Calculated properties

r2SCAN+rVV10 gives Ni2TiTe3 (space group P21/m) (remark: the magnetic order is undecided) a total magnetic moment per atom of 0.00 Bohr magnetons per atom.
RPBE predicts that a (201) slab of CuTeSe (space group P213) has a work function of 4.90 eV.
r2SCAN meta-GGA gives the titanium tin oxide Ti3Sn7O20 (space group Cmmm) an electronic part of the relative permittivity at the r²SCAN level of 4.76.
the study of adsorption in HSE06+D4 (starting from r2SCAN's structures) gives a (100) slab of MgBeSi2P4 (space group I-4) an E_ads(O) from HSE06+D4 of -2.18 eV, an E_ads(S) from HSE06+D4 of -2.23 eV and an E_ads(O) − E_ads(S) (HSE06+D4) of 0.053 eV.
HSE06 hybrid DFT predicts that the copper iron sulfide Cu3FeS4 (space group I-42m) has a site magnetic moment (max.) of 3.67 Bohr magnetons, a μ_0M_s of 0.24 T and a lowest energy among non-FM spin configurations, referenced to FM of 195 meV per magnetic atom.
r2SCAN meta-GGA gives CaCuIn3 (space group Pnma) a formation energy from the elements of -0.34 eV per atom.
r2SCAN meta-GGA predicts that a (10-10) slab of Zr2InC MAX phase has a γ_surf of 1.76 J/m2.
r2SCAN meta-GGA gives the lanthanum gallium germanide La4Ga3Ge (space group Pmm2) a rigidity modulus of 31 GPa and a Young's modulus E of 79 GPa.
r2SCAN meta-GGA predicts that the Pd-Pb compound Pd8Pb (space group I4/mmm) has a total magnetic moment per atom of 0.00 Bohr magnetons per atom.
r2SCAN+rVV10 gives the zinc indium selenide Zn2In2Se5 (space group R3m) a theoretical bandgap energy of 0.15 eV.
r2SCAN meta-GGA predicts that a neutral Ga vacancy defect (VGa) in Mg-Ag-Ga compound Mg2AgGa3 (space group Cmcm) has a ΔM_tot per vacancy of 0.00 Bohr magnetons.
RPBE gives a (100) slab of beryllium cadmium tin arsenide BeCdSn2As4 (space group I-4) a CO adsorption energy (RPBE) of -0.65 eV.
r2SCAN+rVV10 gives the W-Os compound WOs3 (space group P63/mmc) a formation energy from the elements of -0.05 eV per atom.
r2SCAN meta-GGA gives SrGe(BO3)2 (space group R-3) a mass density of 4.26 g/cc, an energy relative to competing phases of 14 meV/atom and a cohesive energy Ec of 6.10 eV per atom.
r2SCAN, against HSE06's band edges predicts that Cu at an interstitial site (Cu(i)) in zinc titanium oxide Zn2TiO4 (space group Imma) has a donor transition level below the conduction band minimum of 0.37 eV and an ionization energy of the deepest defect level, measured from the nearer band edge of 1.09 eV.
In the lab, LuMn2Ge2 (I4/mmm) shows an ordered moment of 2.32 μB (polycrystal, for Mn, 2 K, neutron powder diffraction). r2SCAN meta-GGA gives the lutetium manganese germanide LuMn2Ge2 (space group I4/mmm) a site magnetic moment (max.) of 3.45 Bohr magnetons, a μ_0M_s of 0.00 T, a spin polarization ratio at the Fermi energy (absolute value) of 0.00 % and a lowest energy among non-FM spin configurations, referenced to FM of -35 meV per magnetic atom.